Computed values

* Mo2NiB2 (space group Immm): r2SCAN electron-phonon coupling constant λ 0.247, electrons' mean free path at 300 K 7.841 nm
* InCu (space group P6$_{3}$/mmc, #194): r2SCAN (remark: without LO-TO splitting) top optical phonon 246 cm-1
* PtNi2Al (space group I-4m2): rMS-RPBEl volume 12.4 Å³/atom
* InTeI (space group P$\bar{1}$, #2): HSE06+D3(BJ) computed band gap 1.78 eV
* Ba$_{2}$InBiO$_{6}$ (space group R$\bar{3}$, #148): MACE-MPA-0 (machine-learned potential) volume 15.9 Å³/atom
* Al$_{4}$CoNi (space group P2/m, #10): PBEsol+DMFT largest lasting moment of a d shell in the paramagnet 0.083 μB, largest instantaneous moment of a d shell 1.321 μB, mass enhancement of the quasiparticles 1.172
* InGa$_{3}$P$_{3}$As (space group Amm2, #38), +1% uniaxial strain along [001], other dimensions held: B1WC computed band gap 1.70 eV
* MnNiPtAl (space group F$\bar{4}$3m, #216): r²SCAN+rVV10 computed band gap 0.00 eV
* Nb$_{3}$Mo$_{3}$Al$_{2}$ (space group R32, #155): r2SCAN density of states within about 0.2 eV of the Fermi level 0.931 states/eV per atom
* cubic Ti6IrBi (space group #200): vdW-DF (remark: doubtful: it includes the strain energy of another functional's geometry) energy of formation -0.27 eV/atom
* Hf$_{2}$RhNiCu$_{2}$Al$_{2}$ (space group P$\bar{4}$m2, #115): PBEsol energy of formation -0.56 eV/atom
* CdZn$_{4}$Se$_{4}$Te (space group R3m, #160), -0.8% biaxial strain in the (11-20) plane: r2SCAN strain normal to the (11-20) plane 0.644 %
* HfV2C2 (space group Immm): LDA density of states within about 0.4 eV of the Fermi level 0.396 states/eV per atom
* GaN (space group Cmc21): HSE06 computed band gap 3.19 eV; vs experimental value: GaN (P63mc): band gap 3.42 eV (direct)
* potassium silanide (KSiH$_{3}$) (space group P2$_{1}$/m, #11): SCAN0 computed band gap 3.58 eV
* NaBaBi (space group P4/nmm, #129): r2SCAN computed band gap 0.76 eV
* Mn$_{4}$Pt$_{4}$BiSb$_{3}$ (space group P$\bar{4}$3m, #215): r2SCAN density of states within about 0.4 eV of the Fermi level 0.312 states/eV per atom, spin polarisation near the Fermi level 37.30 %, shear modulus (Hill average) 32.80 GPa, Young's modulus (Hill average) 89.71 GPa, elastic constant C11 144.5 GPa, elastic constant C12 97.21 GPa
* CaScPt$_{2}$ (space group Amm2, #38): r2SCAN density 9.648 g/cm³, mean distance to the nearest neighbour 2.809 Å, mean distance from Sc to its 7 nearest neighbours 2.887 Å
* LaGdCo$_{6}$B$_{4}$ (space group P6/mmm, #191): PBEsol bulk modulus 215 GPa
* Hf$_{2}$WRu (space group P4/mmm, #123): PBEsol+SOC density of states within about 0.2 eV of the Fermi level 0.790 states/eV per atom
* SnSi$_{6}$C (space group P$\bar{4}$2m, #111), +2.4% biaxial strain in the (001) plane: HSE06 volume 19.0 Å³/atom
* Ba$_{3}$SrNb$_{2}$O$_{9}$ (space group P$\bar{3}$m1, #164), +1% uniaxial strain along [11-20]: HSE06 computed band gap 4.41 eV
* Ba$_{2}$SrPbPt$_{2}$O$_{6}$ (space group Cm, #8), +1.6% biaxial strain in the (010) plane, other dimensions held: r2SCAN lowest optical phonon at the zone centre (negative if imaginary) 26.08 cm⁻¹
* Ca2SbH (space group P4/nmm): TASK hole mass (harmonic mean over directions) 0.539 m_e
* thortveitite-type indium germanate (space group C2/m, #12): MS1 energy of formation -1.74 eV/atom
* CdBe$_{5}$S$_{5}$Se (space group P3m1, #156): r²SCAN+D3(BJ) hole mass (harmonic mean over directions) 0.691 m_e
* Ti$_{2}$S (space group P6$_{3}$/mmc, #194): HSEsol volume 15.3 Å³/atom; vs experimental value: Ti2S (Pnnm): volume 14.72 Å³/atom (diffraction)
* Li$_{2}$BeSiTe$_{4}$ (space group I$\bar{4}$, #82), at 6 GPa: HISS computed smallest direct gap 2.440 eV
* InAl$_{3}$AsBi$_{3}$ (space group R3m, #160): PBEsol (remark: without LO-TO splitting) top optical phonon 336 cm-1
* Hf$_{2}$ZrTi$_{3}$Nb$_{3}$Ga$_{3}$ (space group Cmm2, #35): BEEF-vdW energy of formation -0.24 eV/atom
* Cd3Mg3S2Se4 (space group P-3m1): PBEsol volume 20.4 Å³/atom
* Mg$_{5}$S$_{4}$Te (space group R3m, #160): r2SCAN (remark: without LO-TO splitting) top optical phonon 404 cm-1